Computed values

| compound | space group | system | functional | remark | result | measured |
|---|---|---|---|---|---|---|
| Pt7In3 | C2/m | +0.8% uniaxial strain along [010] | PBEsol | - | DOS near E_F (about ±0.2 eV) 0.562 states/eV per atom; E(ε) − E(0) 0.439 meV atom⁻¹; uniaxial stress (tension positive) 1.040 GPa | - |
| Mg3Hg2SeTe4 | #160 | +2% biaxial strain in the (0001) plane, other dimensions held | PBEsol | - | electron effective mass m* 0.04 m₀ | - |
| Li2ReCl6 | #162 | - | rVV10 | not the ground state; without LO-TO splitting | top zone-centre optical mode 325 1/cm | - |
| IrMn8 | I4/mmm | - | r2SCAN | not the ground state; doubtful | Hill-averaged shear modulus G_H 154.4 GPa; Hill-averaged Young's modulus 398.5 GPa; C11 561.6 GPa; C12 138.4 GPa; C13 250.0 GPa; C33 450.8 GPa | - |
| TaNb3O8F4 | Pmm2 | - | evGW0@r²SCAN | - | calculated band gap E_g 3.81 eV | - |
| Gd2Ti2O7 | #12 | - | PBEsol+SOC | - | magnetic moment 1.26 μB/atom | - |
| ZnTiO3 | Pnma | - | r2SCAN | doubtful | electron effective mass m* 0.99 m₀ | - |
| TiSn3S6Te2 | #156 | - | r²SCAN+D3(BJ) | - | formation energy from the elements -0.64 eV/atom | - |
| Tl3AsTe3 | #160 | - | PET-OMAD-S (machine-learned potential) | without LO-TO splitting | top zone-centre optical mode 184 1/cm | - |
| SnBiSe2 | #11 | - | SevenNet-l3i5 (machine-learned potential) | doubtful: it relaxed to a cell whose proportions differ from the given one's by over 8% | formation energy from the elements -0.32 eV/atom | - |
| MnCr | #129 | - | PBEsol | - | a-axis lattice constant 2.778 Å; lattice parameter c 5.589 Å; density ρ 8.232 g/cc; average distance from each atom to its closest neighbor 2.341 Å | - |
| C2N2S2Se | #62 | - | evGW0@PBEsol | - | calculated band gap E_g 4.31 eV | - |
| Bi2S3 | P31c | +0.8% biaxial strain in the (0001) plane | GLLB-SC | - | calculated band gap E_g 2.28 eV | unstrained Bi2S3 (orthorhombic, Pnma): band gap 1.3 eV |
| PtAg3 | P63/mmc | started as P63/mmc | r2SCAN | - | DOS near E_F (about ±0.2 eV) 0.268 states/eV per atom; total energy with respect to the I4/mmm structure 130.0 meV atom⁻¹ | - |
| Fe2OTeCl2 | #59 | at 1 GPa | r2SCAN | - | calculated band gap E_g 0.00 eV | - |
| GdScCu4 | #11 | - | PBEsol | - | magnetic moment 1.20 μB/atom | - |